Computed values

Calculations on Lu2GeTe (I-42d) with r2SCANh yield a calculated band gap of 1.07 eV.

Calculations on the nickel silicide Ni5Si (Pmmn) (ferromagnetic order) with PBEsol yield a volume of 10.4 Å3/atom.

With r²SCAN, we obtain for Sr2TaNbN2O4 (P4bm) a directional harmonic mean hole mass ⟨1/mh*⟩⁻¹ of 0.528 m_0 and a total-energy difference E − E(ordered I4) of -0.054 meV atom⁻¹.

Calculations on Na2H4GaO4Cl (P4/nmm) with PBEsol yield a calculated direct gap Eg,dir of 4.124 eV.

With PBEsol, we obtain for the nickel germanide Ni5Ge (C2/m) ((100)-plane biaxial strain: -1%) a volume of 10.6 Å3/atom.

Calculations on Pd3Ge (Fm-3m) with PBEsol+DMFT yield a long-time d-shell moment in the paramagnet (maximum over sites) of 0.017 Bohr magnetons, an instantaneous d-shell moment (maximum over sites) of 0.725 Bohr magnetons and a quasiparticle mass enhancement of 1.038.

Calculations on HfRh intermetallic (P4/mmm) with RPA@r2SCAN (remark: doubtful: it includes the strain energy of another functional's geometry) yield an enthalpy of formation of -0.83 eV per atom. In the lab, HfRh (Pm-3m) shows a formation enthalpy of -191.6 kJ/mol (experimental value quoted from Topor and Kleppa).

With r²SCAN, we obtain for Ta2MnPd9 intermetallic (I4/mmm) (remark: not the ground state) a mean density of states in a window of roughly ±0.4 eV centred on EF of 0.489 states/eV per atom, a spin polarization ratio near the Fermi energy of 6.96 % and a largest local magnetic moment (spin contribution) of 4.426 Bohr magnetons.

Calculations on perovskite cadmium titanium oxide (Pnma) (uniaxial [001] strain of +1.6%) with r²SCAN yield a calculated direct gap Eg,dir of 2.600 eV. In experiments on unstrained CdTiO3 (Pnma), the band gap is 2.8 eV (powder, diffuse reflectance).

Calculations on the molybdenum vanadium sulfide Mo3VS8 (P6_3/mmc) with r2SCAN+SOC (remark: doubtful: it includes the strain energy of another functional's geometry) yield an enthalpy of formation of -0.99 eV per atom.

Calculations on the tungsten cobalt silicide WCoSi (F-43m) with r²SCAN yield a length of lattice vector a of 5.520 angstrom, a ρ of 10.69 g cm⁻³ and a ⟨dNN⟩ of 2.390 angstrom.

With r2SCAN0, we obtain for FeC4O4 (Ibam) (uniaxial [100] strain of +2%) a calculated band gap of 4.21 eV.

With GLLB-SC, we obtain for alpha-boron trioxide (P3_121) (uniaxial [0001] strain of -1.5%) a calculated band gap of 10.97 eV. Experimentally, unstrained B2O3 (α, hexagonal, P3121) has a band gap of 9.0 eV.

Calculations on the tantalum zirconium carbide TaZr2C2 (P6_3/mmc) with PBEsol yield a ρ of 8.895 g cm⁻³, a ⟨dNN⟩ of 2.227 angstrom, a length of lattice vector a of 3.225 angstrom, a unit-cell edge length c of 16.06 angstrom and an average distance from the Zr site to its 3 nearest neighbors of 2.219 angstrom.

Calculations on HfPt2S2Se4 (P3m1) with HSE06+D3 yield a calculated band gap of 0.77 eV.

With r²SCAN, we obtain for Co3CuAl4 intermetallic (P2/m) an enthalpy of formation of -0.36 eV per atom.

With LDA, we obtain for GaAl3P3Sb (R3m) a bulk modulus B0 of 78 GPa.

With r²SCAN, we obtain for Hf4MgC2As (P-6m2) (uniaxial [0001] strain of +0.8%) a mean density of states in a window of roughly ±0.2 eV centred on EF of 0.512 states/eV per atom, an energy difference ΔE with respect to the unstrained lattice of 0.664 meV atom⁻¹ and an applied uniaxial stress (σ > 0 for tension) of 1.540 GPa.

With PBEsol, we obtain for PbO (lead monoxide) (Fm-3m) a calculated band gap of 0.00 eV. When PbO (tetragonal alpha-PbO, P4/nmm) is measured, the band gap is 1.9 eV (optical measurement).

Calculations on Ge2S2SeTe (Pm) (+1.5% biaxial strain in the (100) plane) with LDA yield a mean density of states in a window of roughly ±0.2 eV centred on EF of 0.278 states/eV per atom.

With PBEsol, we obtain for the scandium platinum phosphide ScPt5P (P4/mmm) a mean density of states in a window of roughly ±0.2 eV centred on EF of 0.200 states/eV per atom, an isotropic shear modulus μ (Hill approximation) of 85.79 GPa, an E_VRH of 229.3 GPa, an elastic tensor component C11 of 334.2 GPa, an elastic tensor component C12 of 214.2 GPa and an elastic tensor component C13 of 157.3 GPa.

With PET-OMat-S (machine-learned potential), we obtain for the aluminum iron nickel carbide AlFeNi2C (P4/mmm) an isotropic shear modulus μ (Hill approximation) of 92.95 GPa, an E_VRH of 242.7 GPa, an elastic tensor component C11 of 388.0 GPa, an elastic tensor component C12 of 126.0 GPa, an elastic tensor component C13 of 106.0 GPa and an elastic tensor component C33 of 417.5 GPa.

With MEAM (force field), we obtain for Co2Pt intermetallic (Cmcm) (under uniaxial strain of -3.6% in the [100] direction, other dimensions fixed) an energy difference ΔE with respect to the unstrained lattice of 17.23 meV atom⁻¹ and an applied uniaxial stress (σ > 0 for tension) of -12.62 GPa.

With r²SCAN, we obtain for the palladium chromium oxide PdCrO4 (Cmmm) (parallel spins) (remark: doubtful) a volume of 10.1 Å3/atom.